Simulation summary

WMoSi4 in P21/m by GGA-PBEsol -> smallest interatomic separation 2.582 angstrom
Ga2NP in P-4m2, tetragonal, carbon on the nitrogen site (CN), on 1 of 8 sublattice sites by MACE-MPA-0 (machine-learned potential) -> energy of substitution 1.58 eV
β-antimony tetroxide (001) surface, 6.5-Å-thick slab by r²SCAN -> surface energy σ 1.76 J m⁻²
Ge7Si5 in R3, As substituting for Si (site 1 of 5), 1 in 10 by AM05 (remark: doubtful: it includes the strain energy of another functional's geometry) -> energy of substitution 0.44 eV
MnPtSe2S2, 2D slab by GGA-PBE -> ⟨dNN⟩ 2.416 angstrom, thickness t measured between outermost atomic centres 2.893 angstrom, a-axis lattice constant 3.547 angstrom, length of lattice vector b 6.147 angstrom, average distance from S to its 3 nearest neighbors 2.382 angstrom, average distance from Se to its 3 nearest neighbors 2.508 angstrom
germanium monosulfide, 2D slab by HSE -> theoretical energy gap 1.68 eV
hexagonal graphite (carbon), 2D slab, layer count 2 by r²SCAN+rVV10 -> energy of cleavage 0.41 J m⁻²
hexagonal cesium cadmium bromide by r²SCAN -> E_form -1.60 eV per atom; vs lab value: formation enthalpy -743 kJ/mol (powder, 298.1 K, solution calorimetry)